Simulation summary

orthorhombic Hf4 Mn1 [Ibam], +0.5% biaxial strain parallel to (001) by BEEF-vdW => density of states within about 0.2 eV of the Fermi level 1.139 states/eV per atom, spin polarisation near the Fermi level -8.05 %, largest spin moment on one atom 0.928 μB
AgSe [I4/m], -1.2% uniaxial strain along [001] by r2SCAN => density of states within about 0.2 eV of the Fermi level 0.330 states/eV per atom, energy relative to the unstrained cell 1.314 meV/atom, uniaxial stress, positive in tension -1.486 GPa
CsRbAuBr4 [Pmmm] by MS-PBEl => density of states within about 0.2 eV of the Fermi level 0.461 states/eV per atom
tetragonal Au1 In4 Pd5 [P4/mmm], +2% biaxial strain parallel to (100) by MS-B86bl => density of states within about 0.2 eV of the Fermi level 0.345 states/eV per atom
cubic F6 K2 Na1 U1 [Fm-3m] by PBEsol+SOC (remark: doubtful) => density of states within about 0.2 eV of the Fermi level 0.609 states/eV per atom
HfMoS3Te [P3m1] by r2SCAN+rVV10 => density of states within about 0.2 eV of the Fermi level 0.383 states/eV per atom
tetragonal As5 Ga1 Sb4 [I-4] by LDA => density of states within about 0.2 eV of the Fermi level 0.073 states/eV per atom
orthorhombic Au1 Ca4 Cu3 [Pmm2] by r2SCAN => density of states within about 0.2 eV of the Fermi level 0.544 states/eV per atom
Fe7Pd [I4/mmm] by N12 => density of states within about 0.2 eV of the Fermi level 0.904 states/eV per atom, spin polarisation near the Fermi level -34.28 %, largest spin moment on one atom 2.590 μB
AlB2-type CrB2 [P6/mmm] by PBEsol => density of states within about 0.2 eV of the Fermi level 0.870 states/eV per atom, mean Fermi velocity 2.685 10⁵ m/s, spin polarisation near the Fermi level 56.43 %, shear modulus (Hill average) 142.6 GPa, Young's modulus (Hill average) 362.0 GPa, elastic constant C11 595.3 GPa; vs measured: shear modulus = 175 GPa (single crystal, 300 K, rectangular parallelepiped resonance), Young's modulus = 422.5 GPa (single crystal, 300 K, rectangular parallelepiped resonance), C11 = 583.7 GPa (single crystal, 300 K, rectangular parallelepiped resonance)
L12 Fe3Ga, uniaxial strain ε = -1% along [110] by LDA => density of states within about 0.2 eV of the Fermi level 0.659 states/eV per atom, mean Fermi velocity 2.480 10⁵ m/s, spin polarisation near the Fermi level -0.25 %, largest spin moment on one atom 2.287 μB; vs measured: unstrained Fe3Ga (Fm-3m): ordered moment = 2.18 μB (for Fe, 298 K, site D)
TaNbMo2 [Pmmm], -3% biaxial strain in the (010) plane, other dimensions held by r2SCAN => density of states within about 0.2 eV of the Fermi level 0.592 states/eV per atom, mean Fermi velocity 7.579 10⁵ m/s, energy relative to the unstrained cell 48.92 meV/atom, mean in-plane stress, positive in tension -17.02 GPa